Calculated properties

Task: estimate the PBEsol result for tetragonal Co2RbAs2 (I4/mmm) (on the lattice of CsCo2As2).
Answer: electronic DOS in a window of about ±0.2 eV centered on the Fermi energy 0.461 states/eV per atom

Q: What does PBE give for ZrO2 (Pca21) (remark: doubtful: it includes the strain energy of another functional's geometry)?
A: The ΔH_f is -3.38 eV/atom.
Measurements on ZrO2 (monoclinic, P21/c) find a formation enthalpy of -1100.6 kJ/mol (298 K).

Task: estimate the PBEsol result for Hf2Ag (I4/mmm).
Answer: electronic DOS in a window of about ±0.2 eV centered on the Fermi energy 0.416 states/eV per atom, Fermi velocity averaged over the Fermi surface 4.682 10⁵ m/s and melting temperature T_m 1706 K

Task: estimate the PET-OMat-S (machine-learned potential) result for tetragonal TaTiVC3 (I4mm) (+1.6% biaxial strain in the (001) plane).
Answer: cell volume per atom 10.5 Å3/atom

Q: What does PBEsol give for IrCu3Al8 (C2)?
A: The electronic DOS in a window of about ±0.4 eV centered on the Fermi energy is 0.352 states/eV per atom.

Task: estimate the r2SCAN result for corderoite (Hg3S2Cl2) (I2_13) (at 4 GPa) (remark: without LO-TO splitting).
Answer: maximum zone-center phonon frequency (no LO-TO splitting) 316 cm-1

Task: estimate the PBE result for Fe6GaSn (P-6m2) (spins alternating (0001) planes) (remark: doubtful: it includes the strain energy of another functional's geometry).
Answer: energy difference E − E(FM start) 174.6 meV per Fe atom

Q: What does PBEsol give for Rb2Ni3S4 (Fmmm) (-2.25% uniaxial strain along [010])?
A: The lattice parameter along the a axis is 5.861 Å, the unit cell dimension b is 9.637 Å, the theoretical density is 4.087 g/cm³, the avg. NN distance r_NN is 2.420 Å, the minimum first-shell coordination distance d_min of S is 2.171 Å and the distance from S to its farthest first-shell neighbor is 2.187 Å.
Experiment gives Rb2Ni3S4 (Fmmm) a = 5.875, b = 9.926, c = 13.649 Å (powder XRD, on the paper's own axes).